DFT results

We ran PET-OMat-S (machine-learned potential) on Ru₈Ge [No. 139] and found that its elastic constant C44 is 147.0 GPa, its Poisson's ratio (Voigt–Reuss–Hill average) is 0.304, its longitudinal acoustic velocity (polycrystalline average) is 5.983 km s⁻¹, its polycrystalline shear wave velocity is 3.175 km s⁻¹ and its Debye characteristic temperature from elastic data is 438.7 K.
When AgAu₃Al₄O₈ [No. 166] is calculated with r2SCAN+D4 (remark: doubtful), the direction-averaged optical dielectric constant is 6.927 and the n_∞ (orientational average) is 2.632.
When InGa₂AlP₄ [No. 82] is calculated with PET-OMat-S (machine-learned potential), the volume is 22.1 Å3/atom.
When Fe₄CuAl₅ [No. 123] is calculated with PBEsol+DMFT, the largest lasting magnetic moment of any d shell in the paramagnetic regime is 0.648 μ_B, the largest instantaneous d-shell magnetic moment is 1.749 μ_B and the quasiparticle mass enhancement is 1.637.
We ran rev-vdW-DF2 on CdClI [No. 11] (+3.6% uniaxial strain along [001]) and found that its average electron effective mass is 0.28 mₑ.
We ran r²SCAN on La3Pd4Si4 [Immm] and found that its unit-cell edge length a is 4.266 Å, its unit cell dimension b is 4.291 Å, its length of lattice vector c is 24.64 Å, its mass density is 7.029 g/cm3 and its mean nearest-neighbour (NN) spacing is 2.662 Å. In the lab, it shows a = 4.236, b = 4.29, c = 24.54 Å (polycrystal, 295 K, powder X-ray diffraction, on the paper's own axes).
We ran Stillinger-Weber (force field) on Zn₂SeTe [No. 160] (R3m order with 50% unlike pairs) and found that its total energy with respect to the R3m configuration with 25% unlike-atom pairs is 0.681 meV atom⁻¹.
We ran MGGAC on full-Heusler Co₂FeGa and found that its net magnetic moment μ is 1.28 μB/atom. Experimentally, it has a saturation moment per atom of 1.29 μB.